RuSeTe (P213), V(Te)⁰ defect, 24-atom cell, from the pure elements by r2SCAN+rVV10 → formation energy E_f 4.14 eV
Nb4InC2Bi (P-6m2) by HSE06 (remark: doubtful: it includes the strain energy of another functional's geometry) → ΔE_f -0.44 eV atom⁻¹
In4AlSb5(100) surface (I-4m2), 6.9 Å film by HSE06 → IP 4.98 eV
Mg6MnGa2(10-10) surface (P-62m), 20.8 Å film by HSE06 (remark: not the ground state) → calculated energy gap 0.00 eV
Rb4Au2O (C2/m), V(Rb)⁰ defect (16-fold site), 35-atom cell by r2SCAN → total magnetization of the cell 1 Bohr magnetons, maximum site-projected spin moment 0.098 Bohr magnetons
Zr2MnRh(110) surface (P4/mmm), 9.0 Å film by r2SCAN (remark: doubtful) → vacuum work function 3.80 eV
Y3PtPd2Sn3 (P-62m) by PET-MAD-S 1.6 (machine-learned potential) (remark: without LO-TO splitting) → highest phonon wavenumber at q = 0 (without LO–TO splitting) 175 cm^-1
altaite (PbTe), (110) facet, 6.8 Å film by r2SCAN → electron affinity (EA) 4.44 eV; vs lab value: PbTe (Fm-3m): electron affinity 4.6 eV (photoemission)
Ca4GaP (P4/mmm), Ga(P)⁰ defect, 24-atom cell, from the pure elements by LDA (remark: doubtful: it includes the strain energy of another functional's geometry) → formation energy E_f 2.36 eV
Mg2Ag5Cu (Pbam), neutral Mg interstitial, 32-atom cell, from the pure elements by HSE06 (remark: doubtful: it includes the strain energy of another functional's geometry) → formation energy E_f 2.10 eV
CdTe(010) surface (Pbca), 13.8 Å film by HLE17 → IP 6.71 eV; vs lab value: CdTe (phase not stated): ionisation energy 5.78 eV (photothreshold)
Sr3YZn4 (P4/mmm), (110) surface, 7.9 Å film by vdW-DF-C09 (remark: doubtful) → DOS within ~0.2 eV of E_F 0.877 states/eV per atom
ZrW2MoSe3S5 (Pm) by r2SCAN+D3(BJ) (remark: doubtful) → optical extinction coefficient at a wavelength of 589 nm 0.633
CdZnSSe (Pmn21), (100) surface, 4.0 Å film by r2SCAN → specific surface energy 0.34 J/m2
Sc2Zr2Se3S3 (Pm) by SCAN → DOS within ~0.4 eV of E_F 0.268 states/eV per atom
AlBAs2 (P1), Al(B)⁰ defect (site 1 of 3), 24-atom cell by r2SCAN → average outward breathing displacement of the defect's nearest neighbours 0.221 angstrom, maximum host-atom displacement 0.243 angstrom
Y3MnAl3Si2 (P-62m) by PBEsol+SOC (remark: not the ground state) → net magnetic moment μ 0.20 Bohr magnetons per atom
CaCdPH (P63mc) by HISS → calculated energy gap 2.19 eV
ilmenite ZnSnO3, Ca(Zn) defect, 1 in 8 by PBEsol → ΔE_sub -3.47 eV
Sc5Pd4Zn (P4/mmm) by r2SCAN+rVV10 → DOS within ~0.2 eV of E_F 0.639 states/eV per atom
LaNi2Al5(010) surface (Immm), 10.5 Å film by HSE12s+SOC (remark: doubtful: it includes the strain energy of another functional's geometry) → specific surface energy 1.70 J/m2
Nb2PtAl3 (R-3m) by r2SCAN → lattice constant a 5.181 angstrom, lattice constant c 12.12 angstrom, density 8.165 g cm⁻³, average nearest-neighbor distance ⟨d_NN⟩ 2.646 angstrom, mean Nb–neighbor distance (16 nearest neighbors) 3.026 angstrom
Nb4SiC2P (P-6m2), Ge substituting for Si, 1 in 4 by r2SCAN → lattice constant a 3.284 angstrom, lattice constant c 11.85 angstrom, average distance from the impurity site to the 6 nearest atoms 2.673 angstrom, ΔV_atom/V_atom 0.362 %
Fe3Co2Pt (P-3m1), (10-10) surface, 10.5 Å film by PBEsol → specific surface energy 2.35 J/m2
CrMnSb2O8 (Cmmm), Cr(Sb)⁰ defect, 24-atom cell by M11 (remark: not the ground state) → calculated maximum gap around the Fermi energy 1.516 eV, calculated occupied-unoccupied gap 0.000 eV, total magnetization of the cell 15 Bohr magnetons, maximum site-projected spin moment 3.968 Bohr magnetons
Sc3RhIn3Sn2 (P31m), neutral Rh-on-Sc antisite, 27-atom cell by MS0 → DOS within ~0.4 eV of E_F 0.378 states/eV per atom
TiTaFeCo(110) surface (F-43m), 6.3 Å film by PBEsol → DOS within ~0.2 eV of E_F 0.760 states/eV per atom, spin polarization P close to the Fermi level 5.58 %, maximum site-projected spin moment 0.553 Bohr magnetons
SnSi3 (Pm), V(Si)⁰ defect (site 2 of 9), 24-atom cell by PBEsol → DOS within ~0.4 eV of E_F 0.211 states/eV per atom
WMo3C2 (P2), V(C)⁰ defect (site 4 of 4), 24-atom cell, from the pure elements by r2SCAN → formation energy E_f 1.05 eV
CrAl2(001) surface (I41/amd), 5.8 Å film by HISS (remark: doubtful: it includes the strain energy of another functional's geometry) → specific surface energy 1.18 J/m2
orthorhombic GeS (Pnma) by TASK → calculated maximum gap around the Fermi energy 1.699 eV, calculated occupied-unoccupied gap 1.699 eV; vs lab value: band gap 1.69 eV (orthorhombic layered, 80 K, optical absorption)
Sr2IrPt3Ge4 (P-4m2), Sr(i)⁰ defect, 30-atom cell, from the pure elements by HSE06 (remark: doubtful: it includes the strain energy of another functional's geometry) → formation energy E_f 4.09 eV